DFT results

Cs2RbCl3 in P-3m1 / r2SCAN+rVV10 / volume: 32.7 Å3/atom
LaMnAgGe2 in I-4m2 / DFT-r2SCAN / volume: 20.4 Å3/atom
Ca2RuH4 in I4/mmm / r2SCANh / volume: 12.6 Å3/atom
MnIr2B3 in P-62m / DFT-r2SCAN / volume: 9.9 Å3/atom
La3TaSb5 in P63/mcm / DFT-r2SCAN / volume: 28.0 Å3/atom
ScPtSi in P-6m2 / DFT-r2SCAN / volume: 16.6 Å3/atom
La2Cr2As2O3 in I4/mmm / DFT-r2SCAN / volume: 16.9 Å3/atom
La3V2N6 in I4/mmm / DFT-r2SCAN / volume: 13.8 Å3/atom [measured: volume 14.01 Å³/atom (diffraction)]
Cs2AgAsSe4 in Fddd / r2SCAN+rVV10 / volume: 34.3 Å3/atom
K2MgS2 in Ibam / DFT-r2SCAN / volume: 27.6 Å3/atom
MgRuF6 in R-3 / DFT-r2SCAN / volume: 12.5 Å3/atom
PdV2S4 in P-1 / DFT-r2SCAN / volume: 17.3 Å3/atom